DFT results

| crystal | space group | system | experiment | method | remark | result |
|---|---|---|---|---|---|---|
| ZrSiO4 | P-4m2 | - | ZrSiO4 (zircon, I41/amd): formation enthalpy = -2034.2 kJ/mol, or -3.5138 eV/atom (298.15 K) | LAK | doubtful: it includes the strain energy of another functional's geometry | heat of formation -2.78 eV atom⁻¹ |
| YSc₂In₂N₅ | Immm | (001) biaxial strain, ε = -0.8% | - | PBE | doubtful | m_e* 0.33 mₑ |
| Sc₂AuGaGe₂ | Pmm2 | - | - | MACE-MPA-0 (machine-learned potential) | - | average volume per atom 18.7 Å3/atom |
| PbHfO₃ (lead hafnate) | I4/m | - | PbHfO3 (Pbam): volume = 14.10 Å³/atom (100 K, diffraction) | PBEsol | - | average volume per atom 16.7 Å3/atom |
| InAlNSb | R3m | - | - | LDA | - | near-Fermi-level density of states (DOS, window half-width ≈ 0.2 eV) 0.240 states/eV per atom |
| ordered ZrS₁.₅Se₀.₅ | P3m1 | - | - | rVV10 | without LO-TO splitting | maximum zone-center phonon frequency (no LO-TO splitting) 322 cm^-1 |
| InBGaAl₂N₅ | R3m | - | - | r2SCAN | - | calculated E_g (direct) 1.474 eV |
| ordered In₀.₇₅Ga₀.₂₅Sb | P-43m | - | - | PBE | - | heat of formation -0.12 eV atom⁻¹ |
| zinc-blende InP | F-43m | -2% biaxial strain in the (001) plane | - | PBEsol | - | lowest optical phonon frequency at Γ (imaginary shown as negative) 303.3 cm^-1 |
| Ce₂SnPbO₆ | R3 | (0001) biaxial strain, ε = +3% | - | PBEsol | - | cell parameter a 6.359 Å; unit-cell edge length c 14.58 Å; density ρ 6.851 g/cc; avg. NN distance r_NN 2.223 Å; minimum distance from O to its nearest neighbors 2.198 Å; first-shell O bond distance (max.) 2.358 Å |
| CrSBr | Pmmn | - | saturation moment per atom = 0.9167 μB (orthorhombic layered van der Waals, single crystal, in a saturating field, magnetization) | rVV10 | - | net magnetic moment μ 1.00 μB/atom |
| CuPt₇ | Fm-3m | - | volume = 14.77 Å³/atom (diffraction) | GFN1-xTB (tight binding) | - | average volume per atom 16.8 Å3/atom |
| AuAg₄ | R-3m | - | - | PBEsol | - | average volume per atom 16.7 Å3/atom |
| LuTlNi₆O₈ | Pm-3 | - | - | PBE+U | - | average volume per atom 11.3 Å3/atom |
| P (phosphorus) | - | 2D sheet, uniaxial strain of +0.8% parallel to the shortest primitive vector | - | PBEsol | - | transverse in-plane strain ε_trans -0.803 % |
| Cu₃VSe₄ (copper vanadium selenide) | P-43m | - | - | PBEsol+U | - | average volume per atom 21.5 Å3/atom |